Calculated properties

formula	space group	case	method	remark	result	observed
Cd₂SSe	P4̄m2, #115	-	PBE+rVV10L	-	hole mass (harmonic mean over directions) 0.194 m_e	-
Pt3Zn3Bi2	Pmm2	-	r²SCAN	-	calculated band gap 0.0 eV	-
Cu6InSn	Pmm2	-	PBE	doubtful	lattice constant c 5.111 Å	-
α-sodium hydroxide	-	-	HSEsol	-	calculated band gap 4.4 eV	-
HgS (mercury sulfide)	P6₃mc, #186	-0.5% (101̄0) biaxial strain	SevenNet-l3i5+D3(BJ) (machine-learned potential)	-	volume 26 Å³/atom	unstrained HgS (F-43m): volume = 25.05 Å³/atom (diffraction)
rocksalt indium nitride	-	at the lattice parameters of ZrN	PBEsol	-	Poisson's ratio (Hill average) 0.275; longitudinal speed of sound in a polycrystal 6.688 km/s; transverse speed of sound in a polycrystal 3.723 km/s; elastic Debye temperature 542.1 K	unstrained InN (P63mc): Debye temperature = 660 K (298 K)
In₄Se₃S	P3m1, #156	under biaxial strain of +1.5% in the (0001) plane, other dimensions fixed	PBE+D3(BJ)	-	energy relative to the unstrained cell 2.666 meV/atom; mean in-plane stress, positive in tension 1.242 GPa	-
Mo₂RuCoSi₂ (molybdenum ruthenium cobalt silicide)	Pmmm, #47	-	BLYP	doubtful: it includes the strain energy of another functional's geometry	formation energy 0.0 eV/atom	-
TiMoSi₄ (titanium molybdenum silicide)	F222, #22	-	PBEsol	-	volume 14 Å³/atom	-
Cu₂GaAlO₄ (copper gallium aluminum oxide)	C2/m, #12	-	PBE+U	-	electron effective mass 0.44 m_e	-
CdMnSeTe	P3m1, #156	at the lattice parameters of CdZnSeTe	PBE	doubtful: the average over energy may be far from the value at the Fermi level itself, and can even change the other way	density of states within about 0.2 eV of the Fermi level 0.103 states/eV per atom; spin polarisation near the Fermi level -35.33 %	-
SbS₂F	P4₂/mmc, #131	-	SevenNet-0 (machine-learned potential)	-	volume 29 Å³/atom	-
CuPt-ordered InGaP₂	-	under biaxial strain of +2% in the (0001) plane, other dimensions fixed	PBE	-	calculated smallest direct gap 0.377 eV	unstrained Ga0.5In0.5P (CuPt-ordered, R3m): band gap = 1.85 eV (298 K, ordered alloy, smallest gap observed)
HfTiSi₂ (hafnium titanium silicide)	Pmc2₁, #26	-	r²SCAN	doubtful: it includes the strain energy of another functional's geometry	formation energy -0.8 eV/atom	-
SiO₂ (silica)	I4₁/amd, #141	-	BKS (force field)	-	volume 8 Å³/atom	SiO2 (P3221): volume = 12.57 Å³/atom (diffraction)
Ga₈Te₂Se₃S₃	P3m1, #156	-	MACE-MPA-0+D3(BJ) (machine-learned potential)	-	volume 25 Å³/atom	-